Simulation summary

[r2SCAN+rVV10] Zr2VCN2 (P3m1, #156): formation energy = -1.46 eV per atom
[DFT-PBEsol] rocksalt thallium(I) chloride (Fm-3m, #225): calculated smallest direct gap = 2.088 eV [experiment: TlCl (Pm-3m): smallest direct gap = 3.42 eV]
[DFT (LDA)] LuNi2Sn (Fm-3m, #225), on the lattice of LiNi2Sn: density of states within about 0.2 eV of the Fermi level = 0.550 states/eV per atom, mean Fermi velocity = 3.914 10⁵ m/s, largest spin moment on one atom = 0.000 μB
[PET-OMAD-S (machine-learned potential)] AlB2-type scandium diboride: bulk modulus = 178 GPa [experiment: bulk modulus = 196 GPa (powder, high-pressure X-ray diffraction)]
[DFT-PBEsol] NaSrP (P-62m, #189): formation energy = -0.81 eV per atom
[DFT-PBEsol] KLiTe (P4/nmm, #129), -1% uniaxial strain along [001] (remark: without LO-TO splitting): highest zone-center phonon frequency = 337 cm⁻¹
[DFT-PBEsol] titanium disilicide (TiSi2) (I4/mmm, #139): density of states within about 0.2 eV of the Fermi level = 0.767 states/eV per atom, mean Fermi velocity = 4.337 10⁵ m/s, energy relative to the Fddd structure = 197.4 meV/atom
[DFT-r2SCAN] CsCl-type MgY (remark: without LO-TO splitting): highest zone-center phonon frequency = 229 cm⁻¹